DFT results

θ-Al₂Cu (space group I4/mcm)
functional: GGA-PBEsol
B_0: 108 GPa
experiment: bulk modulus 117 GPa (powder, equation of state fit)

BaSr3CaTe5 (space group Cm)
functional: MACE-MPA-0 (machine-learned potential)
B_0: 34 GPa

MgLaSn (space group P6₃/mmc)
functional: GGA-PBEsol
B_0: 55 GPa

Sn2Si3C4Ge (space group I-4m2)
functional: GGA-PBEsol
B_0: 146 GPa

InGa₃Se₄I₄ (space group P1)
functional: HSE06+D3(BJ)
B_0: 18 GPa

Ga₂ScAsS₃ (space group Cm)
functional: SevenNet-0 (machine-learned potential)
B_0: 28 GPa

Mg₂CdHg₄Se₇ (space group R3m)
functional: PET-OMat-S+D3(BJ) (machine-learned potential)
B_0: 48 GPa

Sr₂CuZn (space group Amm2)
functional: PET-MAD-S 1.6 (machine-learned potential)
B_0: 24 GPa

CoNi5 (space group P-62m)
functional: SevenNet-0 (machine-learned potential)
B_0: 221 GPa

Ta₃NbW₄ (space group P4/mmm)
functional: PET-OMAD-S (machine-learned potential)
B_0: 229 GPa

Ti₂NbAl₃ (space group Cmmm)
functional: PET-OMAD-S (machine-learned potential)
B_0: 114 GPa

Pb2MgSnTe4 (space group P2/m)
functional: PET-OMAD-S (machine-learned potential)
B_0: 44 GPa

RbZnScBr₆ (space group P312)
functional: GGA-PBEsol
B_0: 15 GPa

Al₃Se₂S₂ (space group C2/m)
functional: HSE06
B_0: 66 GPa

Be₂Si₂P₃As (space group C2)
functional: PET-OMAD-S (machine-learned potential)
B_0: 89 GPa

Mg4ZnCd3Al4 (space group P-43m)
functional: PET-OMAD-S (machine-learned potential)
B_0: 52 GPa

MnSi (space group Pm3̄m)
functional: LDA
B_0: 262 GPa
experiment: MnSi (P213): bulk modulus 164 GPa

TaNb₂W₂Mo (space group Cmmm)
functional: GGA-PBEsol
B_0: 249 GPa

HfNbV2C4 (space group P2/m)
functional: PET-OMat-S (machine-learned potential)
B_0: 256 GPa

In₃AlAs₂Sb₂ (space group P3m1)
functional: GAM
B_0: 37 GPa

V₂CrS₆ (space group P3̄1m)
functional: rVV10
B_0: 44 GPa

K₂SeSO₅ (space group P1)
functional: GGA-PBEsol
B_0: 17 GPa

HfCu₃ (space group Pm3̄m)
functional: HSE06
B_0: 119 GPa

Sr₃Sc₄O₉ (space group R3̄)
functional: rigid-ion Morse (force field)
B_0: 135 GPa

Cs2SCl4Br2 (space group I4/mmm)
functional: WC
B_0: 13 GPa

Zr₂Pt₂GaSb (space group I4̄2d)
functional: PET-OMAD-S (machine-learned potential)
B_0: 143 GPa

CaLaPt₄ (space group F4̄3m)
functional: MACE-MPA-0 (machine-learned potential)
B_0: 131 GPa

MgZrPdAg (space group F4̄3m)
functional: r²SCAN
B_0: 116 GPa

SrPbMo2O8 (space group I-4)
functional: GGA-PBEsol
B_0: 73 GPa

FeGa₂Al₆ (space group P6̄2m)
functional: GGA-PBEsol
B_0: 91 GPa

Sn2GeSi (space group P-6m2)
functional: GGA-PBEsol
B_0: 57 GPa

NaZn2AlTe4 (space group I-42m)
functional: HISS
B_0: 41 GPa